According to PET-MAD-S 1.6 (machine-learned potential), Mg2Pd3Sb (P-3m1) has a mean atomic volume of 16.6 Å3/atom. According to GGA-PBEsol, Ge2Rh3Zr (P63/mmc) has a mean atomic volume of 15.0 Å3/atom. At the r²SCAN level, Cd3MgTe5Zn (R3m) shows a mean atomic volume of 33.6 Å3/atom. According to PET-OMat-S+D3(BJ) (machine-learned potential), Ba5Sb4 (Cmce) has a mean atomic volume of 40.2 Å3/atom. At the GGA-PBEsol level, InMg3O (Pm-3m) shows a mean atomic volume of 16.5 Å3/atom. At the PET-OMat-S (machine-learned potential) level, MoMn2Al (Fm-3m) shows a mean atomic volume of 12.8 Å3/atom. According to PET-OMat-S (machine-learned potential), SbSc2Te (P63/mmc) has a mean atomic volume of 25.7 Å3/atom. At the LDA level, Bi2In3Sr2 (C2/m) shows a mean atomic volume of 30.2 Å3/atom. According to BLYP, Hg6TeSSe4 (Cm) has a mean atomic volume of 33.9 Å3/atom. At the r2SCAN+SOC level, Pd2AgSn (Fm-3m) shows a mean atomic volume of 16.7 Å3/atom. According to PET-OMat-S (machine-learned potential), Ag5Au3CuSn2 (Cm) has a mean atomic volume of 19.4 Å3/atom. According to LDA, BiCaIO2 (I4mm) has a mean atomic volume of 20.4 Å3/atom. At the r²SCAN level, Ge6HfV6 (P6/mmm) shows a mean atomic volume of 14.8 Å3/atom. Experiment gives K2HgSnSe4 (I-42m) a volume of 28.27 Å³/atom (diffraction). At the PET-MAD-S 1.6+D3(BJ) (machine-learned potential) level, K2HgSnSe4 (I-42m) shows a mean atomic volume of 27.9 Å3/atom. At the GGA-PBEsol level, Pb3S2Se4Sn3 (P-3m1) shows a mean atomic volume of 26.4 Å3/atom. At the r2SCAN+rVV10 level, NiC2N2Se2 (C2/m) shows a mean atomic volume of 17.2 Å3/atom. At the GGA-PBEsol level, PbSnTe2 (C2/m) shows a mean atomic volume of 32.3 Å3/atom. At the r2SCAN+D3(BJ)-ATM+SOC level, CuIn4Ir (P4/mmm) shows a mean atomic volume of 20.9 Å3/atom. According to r²SCAN, AsCdSbSn (Cm) has a mean atomic volume of 31.7 Å3/atom. According to SevenNet-l3i5 (machine-learned potential), CdSiPAs (Cc) has a mean atomic volume of 23.3 Å3/atom. According to GGA-PBEsol, Ba4SnF10 (I4/m) has a mean atomic volume of 18.8 Å3/atom. According to PET-OMat-S (machine-learned potential), Ga5Sr (P6/mmm) has a mean atomic volume of 21.9 Å3/atom. According to PET-OMAD-S (machine-learned potential), AgLuTe2 (P-3m1) has a mean atomic volume of 26.6 Å3/atom. At the r2SCAN+rVV10 level, V5PtC2 (Immm) shows a mean atomic volume of 11.3 Å3/atom.